- Rb₂KTeH (space group P4/mmm), ε = +3% along [100], all other strain components zero: r2SCAN meta-GGA elastic strain energy 3.040 meV/atom, applied uniaxial stress (σ > 0 for tension) 0.931 GPa
- intermetallic TaMo₆ (space group R3̄m), (0001) plane strained biaxially by -2%: MACE-MPA-0 (machine-learned potential) atomic volume 15.7 A^3/atom
- cubic ReO3 (space group Pm-3m), at 3 GPa: HSEsol (remark: without LO-TO splitting) highest Γ-point phonon frequency 762 1/cm
- ordered In₀.₈Ga₀.₂As₀.₂Sb₀.₈ (space group Imm2), (001) plane strained biaxially by -1.2%: DFT-LDA atomic volume 30.9 A^3/atom
- Cs₅AuO₂Se (space group P4/mmm), lattice parameters set to Cs₅AuO₂Te values: DFT-LDA lowest optical-branch frequency at the BZ center (negative for an imaginary mode) 21.21 1/cm
- ordered Ba₀.₅Ca₀.₅AuP (space group P3̄m1): DFT (PBEsol) (remark: without LO-TO splitting) highest Γ-point phonon frequency 238 1/cm
- Cu2InGaSe4 (space group I-4): r2SCAN meta-GGA unit-cell parameter a 5.680 angstrom, lattice parameter c 12.49 angstrom, density 5.172 g cm⁻³, mean nearest-neighbor separation 2.331 angstrom
- Ag2FeBr4 (space group Cmmm): r2SCAN-L atomic volume 26.8 A^3/atom
- intermetallic Mo₄Pt (space group R3̄m): PET-OMat-S (machine-learned potential) lowest optical-branch frequency at the BZ center (negative for an imaginary mode) 94.65 1/cm
- Sc₃MgO (scandium magnesium oxide) (space group Pm3̄m): DFT (PBEsol) compression modulus 91 GPa
- VS (vanadium sulfide) (space group Cm): DFT (PBEsol) near-Fermi-level density of states (DOS, window half-width ≈ 0.2 eV) 0.494 states/eV per atom, average Fermi velocity 1.528 10⁵ m/s
- intermetallic Rh₁₀SnPb (space group C2/m): r2SCAN meta-GGA atomic volume 14.9 A^3/atom
- Sr₂AuP (strontium gold phosphide) (space group R3̄m): sX-LDA computed minimum direct energy gap 0.759 eV
- CdSc₄P₄S (space group R3m): DFT (PBEsol) hole conductivity effective mass (directional harmonic mean) 2.304 m₀, Voigt–Reuss–Hill shear modulus 8.84 GPa, E_Hill 25.37 GPa, single-crystal elastic constant C11 79.63 GPa, single-crystal elastic constant C12 58.18 GPa
- PdGa (space group Pm-3m): HISS atomic volume 14.4 A^3/atom; vs measured: PdGa (P213): volume = 14.68 Å³/atom (295 K, diffraction)
- SrLi2PtPb (space group I4mm): DFT (PBEsol) formation energy per atom -0.43 eV per atom
- intermetallic SrMg₂Sn₂ (space group I4/mmm), [110] axis strained uniaxially by +1.2%: HSE06 hybrid DFT computed electronic band gap 0.00 eV
- B₅P₂AsBi₂ (space group C2): GW (G0W0 from r2SCAN) computed electronic band gap 1.49 eV
- Li2BeSnSe4 (space group I-4): DFT (PBEsol) compression modulus 38 GPa
- MoIn2SbO8 (space group Cmmm): r2SCAN meta-GGA (remark: not the ground state) hole conductivity effective mass (directional harmonic mean) 0.957 m₀, maximum local spin moment 0.591 Bohr magnetons
- Zr2AuCu (space group Pmm2): PET-OMat-S (machine-learned potential) atomic volume 18.7 A^3/atom
- Ca₃PbF₈ (calcium lead fluoride) (space group Pm3̄m), (001) plane strained biaxially by +0.8%: B3PW91 computed electronic band gap 6.82 eV
- LaCoNiAs₂ (lanthanum cobalt nickel arsenide) (space group I4̄m2), [001] axis strained uniaxially by -2%: r2SCAN meta-GGA (remark: doubtful: it relaxed to a cell whose proportions differ from the given one's by over 8%) lowest optical-branch frequency at the BZ center (negative for an imaginary mode) 105.6 1/cm
- Hf₂TaSi₆ (hafnium tantalum silicide) (space group C222): AM05 near-Fermi-level density of states (DOS, window half-width ≈ 0.2 eV) 0.263 states/eV per atom
- Cd₂BiSbO₆ (space group R3̄): SevenNet-0 (machine-learned potential) lowest optical-branch frequency at the BZ center (negative for an imaginary mode) 67.13 1/cm
- Ba₂TiPdO₆ (barium titanium palladium oxide) (space group Fm3̄m): DFT (PBEsol) (remark: doubtful) hole conductivity effective mass (directional harmonic mean) 2.706 m₀
- intermetallic LaCuAl₃ (space group I4mm), lattice parameters set to LaAuAl₃ values: r2SCAN meta-GGA near-Fermi-level density of states (DOS, window half-width ≈ 0.2 eV) 0.279 states/eV per atom, intraband plasma frequency ωp (isotropic average) 4.223 eV, ab-plane unscreened plasma frequency 4.460 eV, ħω_p,c 3.703 eV, direction-averaged ρλ 20.85 10⁻¹⁶ Ω m², resistivity–mean free path product in the basal plane 19.14 10⁻¹⁶ Ω m²
- CsHS (space group P2₁/m): r2SCAN meta-GGA (remark: without LO-TO splitting) highest Γ-point phonon frequency 2662 1/cm
- Sn2TiSe4Te2 (space group C2/m), at 3 GPa: HSE06+D3(BJ) atomic volume 23.5 A^3/atom
- Ga₂BP₃ (space group P3m1): DFT-LDA single-crystal elastic constant C13 51.93 GPa, single-crystal elastic constant C33 251.7 GPa, single-crystal elastic constant C44 61.97 GPa, polycrystalline Poisson's ratio ν (Hill average) 0.235, estimated Vickers hardness (empirical correlation) 10.33 GPa, longitudinal sound speed in the polycrystalline material 7.009 km s⁻¹
- ordered Ba₁.₅Sr₀.₅CuO₂Se (space group I4mm): DFT (PBEsol) formation energy per atom -1.85 eV per atom
- LiMg3Ge8 (space group R-3m): DFT (PBEsol) compression modulus 54 GPa